Calculated properties

formula	symmetry	case	theory	result	experimental value
monoclinic AlInB10As12	Cm, No. 8	-	PBEsol	formation energy 0.11 eV per atom	-
hexagonal LiO	-	substitutional S impurity at the O site, 1 out of 16	HSEsol	computed widest gap near the Fermi level 3.286 eV; computed gap between filled and empty levels 3.286 eV	undoped LiO (P63/mmc): optical gap 3.0 eV (powder, 295 K, UV/Vis diffuse reflectance)